First-principles data

1. Ni4PdCoFe2 [Pmmm]: EAM (force field) bulk modulus 151 GPa
2. MgO [Fm-3m]: GGA-PBEsol shear modulus (Hill average) 127.5 GPa, Young's modulus (Hill average) 302.8 GPa, Poisson's ratio (Hill average) 0.187, longitudinal speed of sound in a polycrystal 9.607 km/s, transverse speed of sound in a polycrystal 5.962 km/s, elastic Debye temperature 929.7 K; vs measured: shear modulus 131 GPa (periclase, 298 K, isotropic aggregate (VRH)), Young's modulus 320 GPa (cubic), Poisson's ratio 0.185 (isotropic average of measured elastic constants), longitudinal speed of sound 9.692 km/s, transverse speed of sound 6.05 km/s (periclase, 298 K, isotropic aggregate (VRH)), Debye temperature 946 K (calorimetric, low-temperature limit)
3. ordered AlSb0.5As0.5 [R3m], -1.6% equibiaxial strain in (0001): GGA-PBE strain normal to the (0001) plane 0.814 %
4. SnPb4Se5 [I4/mmm], +1.5% equibiaxial strain in (001): GGA-PBEsol lattice constant a 4.357 Å, lattice constant c 30.29 Å, density 7.752 g/cm³, mean distance to the nearest neighbour 3.010 Å, shortest distance from Pb to its first shell of neighbours 3.017 Å, longest distance from Pb to its first shell of neighbours 3.081 Å
5. Mg5Cd3S8 [P-4], +1% uniaxial strain along [100], other dimensions held: GGA-PBEsol mean distance to the nearest neighbour 2.467 Å, shortest distance from S to its first shell of neighbours 2.449 Å, longest distance from S to its first shell of neighbours 2.535 Å
6. ordered ZnSe0.5Te0.5 [P3m1]: PBEsol+D3 elastic constant C13 36.62 GPa, elastic constant C33 120.7 GPa, elastic constant C44 20.65 GPa, Poisson's ratio (Hill average) 0.319, longitudinal speed of sound in a polycrystal 4.062 km/s, transverse speed of sound in a polycrystal 2.096 km/s
7. Pd2BaAs2 [P4/mmm]: PET-OMat-S (machine-learned potential) (remark: doubtful: it relaxed to a cell whose proportions differ from the given one's by over 8%) volume 22.8 Å³ per atom
8. ordered Ga2.5Al0.5NP2 [Cm], uniaxial [010] strain of -3%: GGA-PBEsol energy relative to the unstrained cell 7.966 meV/atom, uniaxial stress, positive in tension -5.101 GPa
9. HfZrO4 [P-4m2], +0.8% biaxial strain in the (110) plane: GGA-PBEsol (remark: without LO-TO splitting) highest zone-center phonon 651 cm⁻¹
10. BaMnF4 [Cmc21], spins ferromagnetic: GGA-PBE magnetic moment 0.83 μB per atom
11. SiO2 [I-4m2], +1.5% biaxial strain in the (100) plane: HSE06@PBE calculated band gap 7.42 eV; vs measured: unstrained SiO2 (amorphous): band gap 8.9 eV (approximate)
12. alpha-molybdic anhydride [Pnma], +2% [100] uniaxial strain, lateral dimensions fixed: LDA energy relative to the unstrained cell 0.664 meV/atom, uniaxial stress, positive in tension 0.882 GPa
13. L11 CuNi, -1.2% equibiaxial strain in (0001): GGA-PBEsol strain normal to the (0001) plane 0.787 %
14. NbP (niobium monophosphide) [I4_1md]: GGA-PBEsol bulk modulus 203 GPa; vs measured: bulk modulus 207 GPa (synchrotron XRD in a diamond anvil cell)
15. GaAl4As4Bi [R3m]: MACE-MPA-0 (machine-learned potential) bulk modulus 69 GPa
16. ordered CdS0.75Se0.25 [C2/m], -1.5% biaxial strain parallel to (001), zero out-of-plane strain: PBE+D3 calculated band gap 0.00 eV
17. K5RbCl6 [C2/m]: PBE0 calculated smallest direct gap 7.351 eV
18. GaTe (gallium monotelluride), sheet, strained +3% along both in-plane axes: r²SCAN energy relative to the unstrained cell 15.18 meV/atom, mean in-plane stress, positive in tension 2.142 N/m
19. rock-salt caesium chloride, uniaxial [110] strain of +2%: GGA-PBEsol energy relative to the unstrained cell 0.620 meV/atom, uniaxial stress, positive in tension 0.251 GPa
20. ordered MgSn0.5Si0.5O3 [Cc]: MACE-MPA-0 (machine-learned potential) formation energy -2.50 eV per atom
21. Fe9Nb2Ta [P6_3mc]: GGA-PBE magnetic moment 1.16 μB per atom
22. zircon-type ZrSiO4, +1.5% [001] uniaxial strain, lateral dimensions fixed: WC calculated smallest direct gap 4.760 eV
23. ordered PbS0.75Se0.125Te0.125 [R-3m]: WC formation energy -0.59 eV per atom
24. FePt3B4 [Pm]: GGA-PBEsol density 14.35 g/cm³, mean distance to the nearest neighbour 1.997 Å, lattice constant a 4.124 Å, lattice constant b 3.189 Å, lattice constant c 6.182 Å, β of the conventional cell 103.1 °